* NbWMoS$_{6}$ (niobium tungsten molybdenum sulfide) in Cm: r2SCAN+rVV10 volume 18.4 Å³/atom
* Cd3S2Se in Cm: GGA-PBE volume 27.2 Å³/atom
* TiW3Cu4 in I4mm: GGA-PBE volume 14.4 Å³/atom
* RuGe in Pm-3m: LDA volume 13.4 Å³/atom
* Ga$_{2}$GeSiO$_{7}$ in Cm: r²SCAN volume 11.0 Å³/atom
* CdZn4O5 in Cm: GGA-PBE volume 13.1 Å³/atom
* Na$_{2}$TaNbO$_{6}$ (sodium tantalum niobium oxide) in P4/mmm: MACE-MPA-0 (machine-learned potential) volume 12.8 Å³/atom
* Hf$_{2}$SSe$_{3}$ in Pm: r2SCAN+D3(BJ) volume 24.4 Å³/atom
* NiAs-type zirconium monotelluride in P6$_{3}$/mmc: MACE-MPA-0 (machine-learned potential) volume 24.0 Å³/atom; vs experimental value: volume = 22.49 Å³/atom (diffraction)
* hexagonal Laves phase zirconium dialuminide: PET-MAD-S 1.6 (machine-learned potential) volume 17.4 Å³/atom
* Zn$_{3}$SSe$_{2}$ in Cmc2$_{1}$: r²SCAN volume 21.6 Å³/atom
* BiSbSe$_{2}$Te in R3m: PBE+D3(BJ) volume 28.9 Å³/atom
* Cd3ZnSe4 in P3m1: GGA-PBEsol volume 26.7 Å³/atom
* GeHf$_{2}$SnO$_{8}$ in P$\bar{4}$m2: MACE-MPA-0 (machine-learned potential) volume 27.7 Å³/atom
* Co$_{2}$B (dicobalt boride) in I4/mcm: GGA-PBE volume 8.7 Å³/atom; vs experimental value: volume = 8.85 Å³/atom (diffraction)
* Bi2Sb2STe5 in Pm: PBE+D3(BJ) volume 31.2 Å³/atom